Task: estimate the GW (G₀W₀@PBE) result for hexagonal LiO [P63/mmc] (-1.5% biaxial strain in the (11-20) plane).
Answer: theoretical E_g 5.41 eV
When unstrained LiO (P63/mmc) is measured, the optical gap is 3.0 eV (powder, 295 K, UV/Vis diffuse reflectance).

Task: estimate the PBEsol+D3(BJ) result for Cu2CdGeTe4 [I-42m] (on the lattice of Cu2CdSnTe4).
Answer: theoretical E_g 0.00 eV

Q: What does B3LYP give for gamma-copper(I) bromide [F-43m] (at 1 GPa)?
A: The theoretical E_g is 1.91 eV.
When CuBr (zincblende, F-43m) at ambient pressure is measured, the band gap is 2.98 eV.

Task: estimate the HSE06@PBE result for luzonite Ga3AlAs4 [P-43m].
Answer: theoretical E_g 1.56 eV
As measured, Ga0.75Al0.25As (alloy, F-43m) has a band gap of 1.81 eV (film, 300 K, direct, reflectivity).

Task: estimate the DFT-PBEsol result for hexagonal close-packed silver ((0001)-plane biaxial strain: +1%, cell clamped out of plane).
Answer: theoretical E_g 0.00 eV
Experiment gives unstrained Ag (Fm-3m) a band gap of 0 eV (a metal, no gap).

Task: estimate the LDA+SOC result for Ta3TiC4 [P4/mmm].
Answer: theoretical E_g 0.00 eV

Task: estimate the PBE0@PBE result for CaC2-I [I4/mmm] (+1.5% uniaxial strain along [110]).
Answer: theoretical E_g 3.40 eV

Task: estimate the PBE0 result for 3C-silicon carbide [F-43m] (under uniaxial strain of -1% in the [110] direction).
Answer: theoretical E_g 2.88 eV
Experimentally, unstrained SiC (β (cubic, diamond-type), F-43m) has a band gap of 2.2 eV.

Q: What does DFT-HSE06 give for B2NAs [P-4m2]?
A: The theoretical E_g is 0.77 eV.

Q: What does GW (G₀W₀@PBE) give for magnesium oxide (under biaxial strain of -1% in the (001) plane)?
A: The theoretical E_g is 7.30 eV.
As measured, unstrained MgO (rock-salt, Fm-3m) has a band gap of 7.8 eV (approximate).

Q: What does WC give for hcp hafnium [P6_3/mmc] (at 1.5 GPa)?
A: The theoretical E_g is 0.00 eV.
Experiment gives Hf (P63/mmc) at ambient pressure a band gap of 0 eV (a metal, no gap).

Q: What does HSE06@PBE give for MgZn3O4 [P-43m]?
A: The theoretical E_g is 3.10 eV.
Experimentally, MgZn3O4 (alloy, P63mc) has a band gap of 3.83 eV (film, optical absorption).